DFT results

orthorhombic Bi3 In1 Se6 (Cmc21) by r²SCAN → computed electronic band gap 1.25 eV; vs experiment: Bi1.5In0.5Se3 (alloy, R-3m): band gap 0.6 eV (film, optical)
orthorhombic Hf4 Ir1 Mn3 (Pmmm) by r²SCAN → formation enthalpy -0.29 eV/atom